{"formula": "orthorhombic HgPb3Se2Te2", "sg": "Cmmm, No. 65", "xc": "PBEsol", "calculated band gap [eV]": 0.00}
{"formula": "rhombohedral WPtNi2Al4", "sg": "R3m, No. 160", "xc": "LDA", "calculated band gap [eV]": 0.00}
{"formula": "trigonal In5AlSb3As3", "sg": "P3m1, No. 156", "xc": "revPBE0", "calculated band gap [eV]": 0.75}
{"formula": "PbSiC3", "sg": "R3m", "case": "on the lattice of GeSiC3", "xc": "rSCAN", "calculated band gap [eV]": 0.00}
{"formula": "rhombohedral Nb4W2CoNi", "sg": "R-3m, No. 166", "case": "under biaxial strain of -1% in the (0001) plane", "xc": "PBEsol", "calculated band gap [eV]": 0.00}
{"formula": "tetragonal Cu3AlS4", "sg": "I-42m, No. 121", "xc": "BLYP", "calculated band gap [eV]": 0.00}
{"formula": "orthorhombic CrRh", "sg": "Pmma, No. 51", "xc": "PBEsol+SOC", "calculated band gap [eV]": 0.00}
{"formula": "rhombohedral tin diselenide", "sg": "R-3m, No. 166", "experiment": "SnSe2 (P-3m1): band gap = 1.2 eV (300 K, optical absorption)", "xc": "sX-LDA", "calculated band gap [eV]": 0.65}
{"formula": "GaS", "sg": "Pnnm", "experiment": "GaS (beta polytype, hexagonal, P63/mmc): band gap = 2.59 eV (77 K)", "xc": "HSE06", "calculated band gap [eV]": 3.04}
{"formula": "monoclinic C6H9NO4S", "sg": "P2_1/c, No. 14", "xc": "GW (G0W0@PBE)", "calculated band gap [eV]": 6.10}
{"formula": "orthorhombic ordered Hg0.25Zn0.75S", "sg": "Amm2, No. 38", "case": "Ima2 ordering", "xc": "HSE06", "calculated band gap [eV]": 2.15}
{"formula": "Co7Pd2", "sg": "P-62m", "xc": "PBEsol+SOC", "calculated band gap [eV]": 0.00}
{"formula": "trigonal PbBi2O6", "sg": "P-31m, No. 162", "case": "pressurized to 7.5 GPa", "experiment": "PbBi2O6 (PbSb2O6 type, P-31m) at ambient pressure: band gap = 1.92 eV", "xc": "r²SCAN", "calculated band gap [eV]": 0.45}
{"formula": "orthorhombic indium antimonide", "sg": "Pmna, No. 53", "experiment": "InSb (F-43m): band gap = 0.17 eV (298 K, direct)", "xc": "optB86b-vdW", "calculated band gap [eV]": 0.00}
{"formula": "InBSbAs", "sg": "Pmm2", "xc": "TASK", "calculated band gap [eV]": 0.00}
{"formula": "orthorhombic TaRu", "sg": "Cmcm, No. 63", "case": "lattice parameters set to TaCu values", "xc": "HSE06", "calculated band gap [eV]": 0.00}